PBEsol predicts that InGaP2 in Cmmm (1 + 1 superlattice) (remark: doubtful) has a conduction-band effective mass of 0.10 m₀. Experiment gives InGaP2 (alloy, F-43m) an electron mass of 0.092 m_e (film, optically detected cyclotron resonance).

r2SCAN gives CsRbCu2SSe in #8 (2 + 2 superlattice) a conduction-band effective mass of 0.39 m₀.

r2SCAN+rVV10 predicts that wolframite-type magnesium tungsten oxide has a conduction-band effective mass of 2.22 m₀.

PBEsol predicts that alpha-cristobalite germanium oxide has a conduction-band effective mass of 0.45 m₀.

HSE06 gives HgCN2 (mercuric cyanamide) in #166 a conduction-band effective mass of 0.47 m₀.

r2SCAN gives NiPtO4 (nickel platinum oxide) in #164 (3 + 3 superlattice) a conduction-band effective mass of 1.25 m₀.

r2SCAN gives Mg3ZnSe4 in P-43m a conduction-band effective mass of 0.20 m₀.

HSE06 predicts that Cs2BiSbTe4 in Pm (1 + 1 superlattice) has a conduction-band effective mass of 0.16 m₀.

AM05 gives LiHg2InS4 (lithium mercury indium sulfide) in #82 a conduction-band effective mass of 0.16 m₀.

PBEsol predicts that Ge2HfZrO6 in #6 (1 + 1 superlattice) (remark: doubtful) has a conduction-band effective mass of 0.75 m₀.

HSE06 gives Ba2Sr2AgAuO4F2 in C2/m (4 + 4 superlattice) a conduction-band effective mass of 1.36 m₀.

rev-vdW-DF2 predicts that NbSeSH in #160 (1 + 1 superlattice) has a conduction-band effective mass of 0.70 m₀.

rev-vdW-DF2 gives ZrTiCl4Br4 in #2 (2 + 2 superlattice) (remark: doubtful) a conduction-band effective mass of 7.70 m₀.

r2SCAN gives cubic zinc(II) selenide a conduction-band effective mass of 0.12 m₀. Measurements on ZnSe (F-43m) find an electron mass of 0.17 m_e (cubic).

EV93 gives InAl2GaAs2Sb2 in #1 a conduction-band effective mass of 0.08 m₀.

PBEsol gives Mg2TiGeO6 in #38 (2 + 2 superlattice) a conduction-band effective mass of 1.30 m₀.

HSE06 predicts that RbAlAs (rubidium aluminum arsenide) in #12 has a conduction-band effective mass of 0.38 m₀.

HSE06+D3 gives InHS in #2 a conduction-band effective mass of 0.31 m₀.

mBJ gives KCuC2 (potassium copper carbide) in #131 a conduction-band effective mass of 0.48 m₀.

N12 gives MgZnPN3 in Cm (2 + 2 superlattice) a conduction-band effective mass of 0.41 m₀.

r2SCAN+rVV10 predicts that SnGeS2 in #26 (1 + 1 superlattice) has a conduction-band effective mass of 0.35 m₀.

HSE06 predicts that Ca2GeSiN4 in #82 has a conduction-band effective mass of 0.34 m₀.

r2SCAN predicts that AgAlCl3I in P1 has a conduction-band effective mass of 0.44 m₀.

r2SCAN predicts that CsKV2N4 (cesium potassium vanadium nitride) in #216 has a conduction-band effective mass of 0.26 m₀.

HSE06 gives FrKAgAuTe2 in P3m1 (1 + 1 superlattice) (remark: doubtful: the gap is so narrow that the bands may be inverted) a conduction-band effective mass of 0.03 m₀.

PBEsol gives BaCaZrPbO6 in Cm (1 + 1 superlattice) a conduction-band effective mass of 0.42 m₀.

vdW-DF2 predicts that SrLiCuO2 (strontium lithium copper oxide) in #74 (1 + 1 superlattice) has a conduction-band effective mass of 0.78 m₀.

r2SCAN-L predicts that wurtzite GaAs in P63mc has a conduction-band effective mass of 0.05 m₀. When GaAs (phase not stated) is measured, the electron mass is 0.067 m_e (isotropic).

PBEsol gives Ba2MoWO8 (barium molybdenum tungsten oxide) in #13 (2 + 2 superlattice) a conduction-band effective mass of 2.13 m₀.

r2SCAN predicts that Hf2SiGeO8 in #13 (2 + 2 superlattice) has a conduction-band effective mass of 0.63 m₀.

HSE06+D3(BJ) predicts that UAs2O6 in #12 (remark: doubtful) has a conduction-band effective mass of 7.68 m₀.

PBEsol+D3(BJ) predicts that BaHOBr in #186 has a conduction-band effective mass of 0.37 m₀.